9R-ZnS (R3m) was studied in r²SCAN (remark: without LO-TO splitting), where its ω$_{max}$(Γ) equals 339 cm⁻¹. When ZnS (F-43m) is measured, the highest zone-centre phonon is 276.9 cm⁻¹ (inelastic neutron scattering at room temperature).

YHf2N3 (P-3m1) was studied in MACE-MPA-0 (machine-learned potential) (remark: without LO-TO splitting), where its ω$_{max}$(Γ) equals 468 cm⁻¹.